| crystal | space group | system | functional | remark | result | observed |
|---|---|---|---|---|---|---|
| Hf6BGe2 | P31m, No. 157 | neutral Hf-site vacancy (11-fold site), 27-atom cell | HSE06 | - | density of states within about 0.4 eV of the Fermi energy 0.503 states/eV per atom | - |
| PtPd9Au2 | P4/mmm, No. 123 | neutral Au-site vacancy, 24-atom cell, from the pure elements | PET-OMat-S (machine-learned potential) | - | formation energy 1.5 eV | - |
| Mg2Rh5NiB2 | P4/mbm | neutral Mg-on-Ni antisite, 40-atom cell, from the pure elements | r2SCAN+rVV10 | - | formation energy -1.1 eV | - |
| Ru3GaAl2 | Cmmm | - | PBEsol | - | E_form -0.5 eV/atom | - |
| Ti6Co2NiPd3 | Cmmm, No. 65 | - | HSE06 | - | E_form -0.3 eV/atom | - |
| FeRhCu2 | I-4m2 | (100) surface, 5.5 Å film | HSEsol | doubtful: it includes the strain energy of another functional's geometry | specific surface energy 2.1 J m-2 | - |
| M'-YTaO4 | P2/c | Rh substituting for Ta, 1 in 4 | PBEsol | - | calculated maximum gap around the Fermi energy 1.273 eV; calculated highest occupied to lowest unoccupied eigenvalue gap 0.000 eV | undoped YTaO4 (P2/c): band gap 5.1 eV (powder, absorption edge and luminescence excitation) |
| Hf4Ru3Ir | I4/mmm, No. 139 | - | HISS | - | density of states within about 0.2 eV of the Fermi energy 0.361 states/eV per atom | - |
| BaAg2Sn2 | Fmmm | - | r²SCAN | - | calculated VBM–CBM gap 0.0 eV | - |
| Li2UN2 | P-3m1, No. 164 | (11-20) facet, 5.2 Å film | r2SCAN+SOC | - | density of states within about 0.2 eV of the Fermi energy 0.352 states/eV per atom; largest local spin magnetic moment μ_spin 1.061 μ_B; largest single-atom μ_orb (magnitude) 0.423 μ_B | - |
| YB4 (yttrium tetraboride) | P4/mbm, No. 127 | N dopant on a B site (site 1 of 3), 1 in 32 | r2SCAN+rVV10 | - | substitutional energy 2.5 eV | - |
| LuAu3 | Pmmn | (100) surface, 7.4 Å film | WC | - | calculated VBM–CBM gap 0.0 eV | - |
| Cu2InFeSe4 | I-42m, No. 121 | (100) facet, 14.1 Å film | PBEsol | - | net spin moment 0.4 μB per atom | - |
| NaCl-type tin selenide | - | I dopant on a Se site, 1 in 16 | PET-OMat-S (machine-learned potential) | - | substitutional energy 0.6 eV | - |
| ordered PuSb0.25P0.75 | Pm-3m, No. 221 | - | PBEsol | - | volume per atom 24 Å³/atom | - |
| Mn4FeNi5 | P2/m, No. 10 | - | r²SCAN | doubtful: it includes the strain energy of another functional's geometry | E_form 0.2 eV/atom | - |